PBE run on lonsdaleite (C) [P63/mmc], (10-11) surface, 4.8 Å film, hydrogen-capped finished: distance between the film's outermost nuclei other than H = 4.751 Å, shortest distance between two atoms other than H = 1.529 Å
PBE run on TiSe2 (titanium(IV) selenide), neutral Ti vacancy in a sheet, 36-atom cell (remark: doubtful) finished: work function = 5.8 eV
PBEsol run on corundum-type diindium trisulfide, neutral interstitial Cu, 30-atom cell, In-rich finished: defect formation energy = 1.1 eV
PBE run on CsKBr2 [R-3m] finished: lowest optical phonon at the zone centre (negative if imaginary) = 55.20 cm⁻¹, mean electronic relative permittivity = 2.520
PBE run on (110)-oriented TaTiC2 surface [P4/mmm], 8.8 Å film finished: mean distance to the nearest neighbour = 2.134 Å, distance between the film's outermost nuclei = 6.717 Å, shortest distance between two atoms = 2.057 Å
HSE06 run on Sc2SnO5, thin film exposing the (001) face, about 10 Å thick (on the ordered crystal's own axes), with Se for the outermost O finished: ionization energy = 5.8 eV
PBE run on spinel cadmium indium oxide finished: volume = 14 Å³/atom; vs experiment: volume 13.75 Å³/atom (diffraction)
HSE06@PBE run on KInS2 [R-3m], (11-20) surface, 5.8 Å film finished: electron affinity = 2.6 eV
LDA run on RuCo2PtAl4 [Cmmm], under -1.5% of biaxial strain in the (001) plane ({100} on the underlying tetragonal axes) finished: density of states within about 0.4 eV of the Fermi level = 0.340 states/eV per atom
MACE-MPA-0+D3(BJ) (machine-learned potential) run on W2S3Se [C2/m], Bi-on-W substitution (next to 4 S and 2 Se), 1 in 8 finished: substitution energy = 5.4 eV
PBEsol run on Ga2SeS, 2D sheet (remark: doubtful) finished: ionization energy = 6.2 eV
r²SCAN+rVV10 run on HfZrS4 [P2/m], neutral S interstitial, 24-atom cell, from the pure elements (remark: doubtful: it includes the strain energy of another functional's geometry) finished: defect formation energy = 1.4 eV